Ba2Pd2TeSeO12 (C2, #5), same cell size and shape as Ca2Pd2TeSeO12 by r2SCAN+rVV10 -> calculated direct gap Eg,dir 1.936 eV
Ca2LuSbO6 (C2/m, #12) by PBE0 -> calculated direct gap Eg,dir 6.317 eV, optical transition energy (median) 11.60 eV
C12H12S4 (C2/m, #12), pressurized to 4.5 GPa by HISS+SOC -> calculated direct gap Eg,dir 3.324 eV, harmonic mean of the directional hole effective masses 1.578 m₀
CuScSeTe (R3m, #160), uniaxial strain ε = -3% along [11-20] by DFT-r2SCAN (remark: doubtful: the gap is so narrow that the bands may be crossed or inverted) -> calculated direct gap Eg,dir 0.860 eV
C4H4N8O2 (P21/c, #14), pressurized to 4.5 GPa by HSE06+D3(BJ) -> calculated direct gap Eg,dir 3.419 eV
K2TeBrCl5 (I4mm, #107) by WC -> calculated direct gap Eg,dir 2.597 eV
Pb5S2Se2Te (C2/m, #12), uniaxial strain ε = -0.75% along [010] by GW (G0W0@HSE06) -> calculated direct gap Eg,dir 0.826 eV
rock salt magnesium telluride by HSE06+D3 -> calculated direct gap Eg,dir 3.132 eV; vs experimental value: MgTe (F-43m): band gap = 3.6 eV
Zn2Sc2S2Se3 (P-3m1) by rev-vdW-DF2 -> calculated direct gap Eg,dir 0.662 eV
BaSrCa4P4 (C2/m, #12) by evGW@r2SCAN -> calculated direct gap Eg,dir 3.079 eV
F (fluorine) (Fmmm, #69), pressurized to 6 GPa by HSE06+D3 -> calculated direct gap Eg,dir 5.268 eV
C8H8Fe2N8O4S2 (P-1, #2) by HSE12s (remark: doubtful: a label or description may not fit the structure that was computed) -> calculated direct gap Eg,dir 2.945 eV
BiSBr (Pnma), on the lattice of BiSI by DFT (LDA) -> calculated direct gap Eg,dir 1.795 eV; vs experimental value: BiSBr (Pnma): smallest direct gap = 1.97 eV (nanostructure, diffuse reflectance)
ordered Al0.625Ga0.375N (C222, #21) by DD-r2SCANH -> calculated direct gap Eg,dir 4.298 eV
C10H12N2 (P21/c, #14), pressurized to 1 GPa by evGW@r2SCAN -> calculated direct gap Eg,dir 6.811 eV
CS2 (carbon disulfide) (P42/mnm, #136), pressurized to 2 GPa by LDA+SOC -> calculated direct gap Eg,dir 2.348 eV
Sn3Mg2Se2Te3 (Immm), +0.75% biaxial strain in the (001) plane by DFT-HSE06 -> calculated direct gap Eg,dir 0.781 eV, total energy per atom referenced to zero strain 0.943 meV atom⁻¹, mean in-plane normal stress in the tension-positive convention 0.724 GPa
Ba2YAgO4 (P4/mmm, #123), pressurized to 10 GPa by DFT-HSE06 -> calculated direct gap Eg,dir 3.054 eV
SiCl4 (silicon tetrachloride) (I-43m, #217), pressurized to 2 GPa by HSE06+D3 -> calculated direct gap Eg,dir 7.421 eV, harmonic mean of the directional hole effective masses 1.536 m₀
SrCa4Bi2O2 (Pmm2, #25) by TPSSh -> calculated direct gap Eg,dir 1.109 eV
Cs2NaSbBr6 (Fm-3m) by WC -> calculated direct gap Eg,dir 2.628 eV
HgMg4Se2Te3 (R3m, #160), uniaxial strain ε = +1.6% along [11-20] by PBE0 -> calculated direct gap Eg,dir 2.156 eV
CSe2 (P42/mnm) by HSE06+D3 -> calculated direct gap Eg,dir 3.257 eV
LiAlSe2 (lithium aluminum selenide) (I-42d, #122), uniaxial strain ε = -0.8% along [100] by DFT-HSE06 -> calculated direct gap Eg,dir 4.010 eV, harmonic mean of the directional hole effective masses 0.570 m₀, total energy per atom referenced to zero strain 0.181 meV atom⁻¹, uniaxial tensile stress (negative in compression) -0.294 GPa; vs experimental value: unstrained LiAlSe2 (Pna21): band gap = 3.6 eV (powder, optical band gap)